Simulation summary

When a two-dimensional structure of rhombohedral ScSbSeTe2 (space group R3m) (2 ML) is calculated with LAK (remark: doubtful), the CBM depth below vacuum is 3.92 eV.

When the orthorhombic Si2CGe(100) surface (space group Pmn21) (d_slab = 10.0 Å) is calculated with GGA-PBE, the CBM depth below vacuum is 4.46 eV.

When a (110) slab of cubic indium nitride (InN) (space group F-43m) (d_slab = 14.1 Å) is calculated with GGA-PBEsol, the CBM depth below vacuum is 4.92 eV. As measured, InN (P63mc) has an electron affinity of 5.8 eV.

When the trigonal ordered Ga0.5Al0.5As0.5Sb0.5(11-20) surface (space group P3m1) (d_slab = 6.3 Å) is calculated with HSE06@PBE, the CBM depth below vacuum is 4.38 eV.

When the (100) surface of matlockite-type SrFCl (space group P4/nmm) (4.2 Å film) is calculated with vdW-DF2, the CBM depth below vacuum is 2.10 eV.

We ran GGA-PBE on a (11-20) slab of hexagonal lithium antimonide (Li3Sb) (space group P63/mmc) (d_slab = 11.4 Å) and found that its CBM depth below vacuum is 3.32 eV. Experimentally, Li3Sb (hexagonal, P63/mmc) has an electron affinity of 2.9 eV (n-type photocathode).

When a two-dimensional structure of ordered InTe0.25Se0.25S0.5 is calculated with GGA-PBE (remark: doubtful), the CBM depth below vacuum is 4.61 eV.

When a two-dimensional structure of α-GeS (layer number N = 1) is calculated with HSE06@PBE, the CBM depth below vacuum is 3.03 eV. When GeS (Pnma) is measured, the electron affinity is 4.11 eV (photoemission ionisation energy minus band gap).

When a (11-20) film of ScInN2 (about 7 Å thick, with Al for the outermost Sc) is calculated with RPBE, the CBM depth below vacuum is 3.93 eV.

We ran HSE06@PBE on the rock-salt ZnO(001) surface (space group Fm-3m) (d_slab = 4.3 Å) and found that its CBM depth below vacuum is 4.03 eV. Experiment gives ZnO (P63mc) an electron affinity of 4.3 eV (n-type).

We ran PBE+D3(BJ) on a (010) slab of monoclinic tin magnesium oxide (SnMgO2) (space group P21/m) (d_slab = 7.0 Å) and found that its CBM depth below vacuum is 2.86 eV.

We ran r²SCAN+rVV10 on a Bi dopant on a Se site (next to 1 Mo and 2 W) in a sheet of ordered W0.5Mo0.5SSe (1 out of 12) (remark: doubtful) and found that its CBM depth below vacuum is 5.71 eV.